CdI2-type MnI2: calculated and measured properties

Density: calculated: r2SCAN 4.81 g/cm³; r²SCAN+rVV10 5.12 g/cm³; HSE06 4.49 g/cm³; optB86b-vdW 5.22 g/cm³; r²SCAN+U+rVV10 5.04 g/cm³; r²SCAN+U 4.74 g/cm³; HSE06+D3 5.37 g/cm³ | measured: 5.01 g/cm³; 5.04 g/cm³ (CdI2 type, from neutron lattice constants)
Formation energy: calculated: PBE0 -0.962 eV/atom; r²SCAN+rVV10 -0.813 eV/atom; PBE -0.438 eV/atom; r2SCAN -0.831 eV/atom; HSE06 -0.948 eV/atom; PBE+U -0.785 eV/atom; LDA -0.165 eV/atom; rVV10 -0.369 eV/atom; r²SCAN0 -1.082 eV/atom; LAK -0.821 eV/atom; r²SCAN+rVV10, corrected for spin-orbit coupling -0.795 eV/atom; PBEsol -0.327 eV/atom; MS2 -0.586 eV/atom; r²SCAN+U+rVV10, corrected for spin-orbit coupling -0.831 eV/atom | measured: -59.3 kcal/mol, or -0.857 eV/atom (formation enthalpy, 298 K); -243 kJ/mol, or -0.84 eV/atom (formation enthalpy, 298 K); -242.7 kJ/mol, or -0.8385 eV/atom (formation enthalpy, 298 K); -248 kJ/mol, or -0.8568 eV/atom (formation enthalpy, 298 K)
Lattice constant c: calculated: r²SCAN+U+rVV10 6.843 Å; vdW-DF2 7.018 Å; MS2 7.212 Å; vdW-DF3-opt2 6.712 Å; optB88-vdW 6.794 Å; PBE0 7.624 Å; PBE 7.743 Å; HSE06 7.632 Å; rVV10 6.75 Å; rev-vdW-DF2 6.762 Å; PBEsol 6.875 Å; LDA 6.549 Å; r2SCAN 7.133 Å; r²SCANh 7.135 Å | measured: 6.82 Å (CdI2 type); 6.83 Å (CdI2 type (C6))
Cohesive energy: calculated: r²SCAN+rVV10 2.94 eV/atom; r2SCAN 2.74 eV/atom | measured: 2.64 eV per atom (heats of formation)
Lattice constant a: calculated: LDA 3.987 Å; BEEF-vdW 4.215 Å; r2SCAN 4.155 Å; r²SCAN+D4 4.13 Å; optB88-vdW 4.129 Å; PBE 4.152 Å; MS2 4.12 Å; vdW-DF-cx 4.073 Å; r²SCANh 4.162 Å; LAK 4.23 Å; PBE0 4.168 Å; PBEsol 4.051 Å; vdW-DF3-opt2 4.087 Å; HSE06 4.17 Å | measured: 4.16 Å; 4.146 Å (CdI2 type, 298 K); 4.17 Å (CdI2 type (C6)); 4.15 Å (CdI2 type)
Curie-Weiss temperature: calculated: r²SCAN+U+rVV10 7.6 K | measured: -4 K (polycrystal, magnetic susceptibility)